formula & symmetry & functional & theoretical energy gap [eV] & expt. \\
\hline
Ca$_2$Li$_6$MgO$_6$ & R$\bar{3}$ & HSE06 & 6.46 & - \\
SbPS$_4$ (antimony thiophosphate) & P$\bar{1}$ & HSE06 & 2.58 & - \\
IrPS & Pmn2$_1$ & r2SCAN & 1.43 & - \\
BaCa$_3$N$_4$Ti & I4$_1$/a & HSE06 & 2.66 & - \\
MgO$_5$Te$_2$ & Pbcn & r2SCAN & 2.74 & - \\
Tl3NbS4 & I-43m & HSE06 & 3.13 & band gap = 2.58 eV \\
AgHgNO3 & P21/m & HSE06+D3 & 2.35 & - \\
Ag$_3$Se$_4$TiTl & P$\bar{4}$3m & HSE06 & 2.17 & - \\
KNb$_2$O$_6$Sr & Fm$\bar{3}$m & r2SCAN & 0.00 & - \\
Ga$_4$GeSiTe$_2$ & I$\bar{4}$ & HSE06 & 1.31 & - \\
BaF$_4$O$_2$U & C2/m & HSE06 & 4.88 & - \\
LiMnNaSe$_2$ & P3m1 & HSE06 & 2.96 & - \\
MnIrAl2 & P4/mmm & r2SCAN & 0.00 & - \\
PbMo6S8 & R-3 & r2SCAN & 0.00 & - \\
Ca7Mg5Te4O24 & P2 & HSE06 & 5.07 & - \\
GaOCl (gallium oxychloride) & Pca2$_1$ & GW (G₀W₀@r2SCAN) & 6.04 & - \\
Ba$_3$Ga$_3$TaSi$_2$O$_{14}$ (BTGS) & P321 & r2SCAN & 4.51 & - \\
T′-La2PdO4 & I4/mmm & HSE06 & 0.57 & - \\
zinc-blende ZnSe & F$\bar{4}$3m & HSE06 & 2.48 & band gap = 2.58 eV (298 K, direct) \\
O$_6$SbSr$_2$Y & Fm$\bar{3}$m & r2SCAN+rVV10 & 4.64 & - \\
CaCuP & P6$_3$/mmc & r2SCAN & 0.00 & CaCuP (hexagonal, planar Cu-P sheets, P63/mmc): optical gap = 2.5 eV (film, optical transmission and reflection) \\
AlSCl & P21/c & r2SCAN+rVV10 & 5.04 & - \\
ferroelectric lithium tantalate & R3c & HSE06 & 5.42 & band gap = 4.8 eV (powder, UV-vis diffuse reflectance) \\
cristobalite-type BPO4 & I-4 & HSE06 & 9.48 & - \\